LaLuAl2O6 in R3, #146 by DFT (r2SCAN) → formation energy per atom -3.6 eV/atom
BaMnFe4O8 in P-62m by r2SCAN+U → mass per unit volume 4.89 g/cc, ΔE vs. competing phases 53 meV per atom
BiIrSe2S in Pnma by r2SCAN+rVV10 → formation energy per atom -0.4 eV/atom
K4Cu3O4 in Immm, #71 by DFT (r2SCAN) → calculated E_gap 0.2 eV
Na2CuV2F14 in C2, #5 by r2SCAN+U+rVV10 → magnetic moment per atom 0.0 μB per atom
AlCrO3 in R3c, #161, double counting: following, kelvin: 600 by PBEsol+DMFT at 600 K → smaller of the magnetic-ion shares of the valence and conduction band edge states in DMFT, taken as 0 when no gap exists or a wide band sets it 83 %, average long-lived magnetic moment of the Cr atoms from DMFT 2.9 μ_B
ScZr2Br2Cl5 in C2, #5 by r2SCAN+rVV10 → mass per unit volume 3.68 g/cc, ΔE vs. competing phases 13 meV per atom, E_coh 4.64 eV/atom
Sr3Bi2Fe2O9 in Aem2, #39 by r2SCAN+U → largest site-resolved magnetic moment 3.77 μ_B, volume magnetization μ0M 0.00 T, magnetic energy difference ΔE = E_other − EFM (lowest-energy other order) -300 meV per magnetic atom
TmLuPdPt in F-43m, #216 by DFT-PBE (remark: 4f moments left out) → magnetic moment per atom 0.0 μB per atom
YbPt2Sb in P63/mmc, #194 by DFT-PBE → magnetic moment per atom 0.0 μB per atom
NiMn2FeSe4 in I-4, #82 by DFT (r2SCAN) → formation energy per atom -0.6 eV/atom
Ta2V3Os2Si in Pm, #6 by DFT (r2SCAN) → magnetic moment per atom 0.0 μB per atom
AlPO4·H2O in P1, #1 by DFT (r2SCAN) → magnetic moment per atom 0.0 μB per atom
CoTa2O6 (cobalt(II) tantalate) in Fddd, #70 by r2SCAN+U → largest site-resolved magnetic moment 2.60 μ_B, volume magnetization μ0M 0.00 T, magnetic energy difference ΔE = E_other − EFM (lowest-energy other order) -1 meV per magnetic atom
ZnMn3Te4 in I-42m, #121 by r2SCAN+rVV10 → mass per unit volume 5.09 g/cc, ΔE vs. competing phases 20 meV per atom, E_coh 3.29 eV/atom
Mn5Co3Sb4 in P-43m, #215 by DFT (r2SCAN) → formation energy per atom -0.1 eV/atom
LiCuS in Ibam, #72 by HSEsol → formation energy per atom -0.9 eV/atom
W2Mo2ReC5 in P-6m2, #187 by DFT-PBE → bulk modulus 377 GPa
RbCuI4 in P42/m, #84 by DFT (r2SCAN) → mass per unit volume 4.41 g/cc, ΔE vs. competing phases 85 meV per atom, E_coh 2.22 eV/atom
Lu4Cu6S9 in C2/m, #12 by DFT-PBE → mass per unit volume 6.29 g/cc, ΔE vs. competing phases 21 meV per atom, E_coh 4.58 eV/atom
ScMg3 in Pm-3m by DFT-PBEsol → formation energy per atom 0.0 eV/atom
TiFeBe4 in F-43m, #216 by DFT (r2SCAN) → formation energy per atom -0.3 eV/atom
cubic SrZrO3 in Pm-3m by DFT (r2SCAN) → mass per unit volume 5.29 g/cc, ΔE vs. competing phases 40 meV per atom; vs experiment: density = 5.48 g/cm³ (cubic, theoretical (X-ray) density)
PbIr2Se4 in C2/m by r2SCAN+rVV10 → average volume per atom 24 Å^3/atom
AgInP2Se6 in P-31c, #163 by r2SCAN+rVV10 → mass per unit volume 5.14 g/cc, ΔE vs. competing phases -21 meV per atom, E_coh 3.23 eV/atom
La5Si3 in I4/mcm by DFT (r2SCAN) → average volume per atom 28 Å^3/atom; vs experiment: volume = 28.05 Å³/atom (diffraction)
Ce2Mo2C3 in C2/m, #12 by DFT-PBE → magnetic moment per atom 0.0 μB per atom
MnZrTe3 in R-3 by r2SCAN with spin-orbit coupling in second variation → MAE per unit volume K from r2SCAN -0.07 MJ/m³, MCA energy per magnetic site at the r²SCAN level -0.063 meV, r2SCAN orbital moment on the atom with the largest magnetic moment 0.026 μ_B
Li2CdSi in F-43m, #216 by DFT (r2SCAN) → mass per unit volume 4.02 g/cc, ΔE vs. competing phases 15 meV per atom, E_coh 2.45 eV/atom
Rb2Ti4O9 (rubidium tetratitanate) in C2/m, #12 by r2SCAN+rVV10 → bulk modulus 82 GPa
MnTe2 (manganese ditelluride) in Fd-3m, #227 by DFT (r2SCAN) → average volume per atom 28 Å^3/atom; vs experiment: MnTe2 (Pa-3): volume = 27.89 Å³/atom (diffraction)
ThNi8Si5 in I4/mcm, #140 by DFT (r2SCAN) → mass per unit volume 8.10 g/cc, ΔE vs. competing phases 16 meV per atom, E_coh 5.39 eV/atom, electronic density of states at the Fermi level N(EF) 0.57 per eV per atom